## TiWN2 (space group P4/mmm)
optB86b-vdW results
V/N: 9.8 A^3/atom

## YSc2GaN4 (space group I4/mmm)
PET-OMAD-S (machine-learned potential) results
lowest Γ-point phonon frequency excluding acoustic modes (imaginary reported as negative): -144.8 cm⁻¹

## monoclinic SnPtS2Se2 (space group Pm)
PBE+D3(BJ) results
ΔHf: -0.44 eV/atom

## alpha-Bi2SeO5, -3% (100) biaxial strain
r2SCAN+D3(BJ) results
V/N: 15.3 A^3/atom
observed: unstrained Bi2SeO5 (Aem2): volume = 15.91 Å³/atom (293 K, diffraction)